When quaternary Heusler VMnCoAl in F-43m is calculated with DFT-PBE, the crystal density is 6.760 g/cm³, the ⟨d_NN⟩ is 2.483 Å, the unit-cell edge length a is 5.733 Å and the mean distance between the vanadium site and the 8 closest atoms is 2.483 Å. Experiment gives it a = 5.805 Å (powder, room-temperature XRD refinement). We ran DFT-PBE on Cu3Au-type Ni3Mn and found that its crystal density is 8.466 g/cm³, its ⟨d_NN⟩ is 2.521 Å, its unit-cell edge length a is 3.565 Å and its mean distance between the manganese site and the 12 closest atoms is 2.521 Å. Experiment gives Ni3Mn (Pm-3m) a = 3.593 Å (diffraction).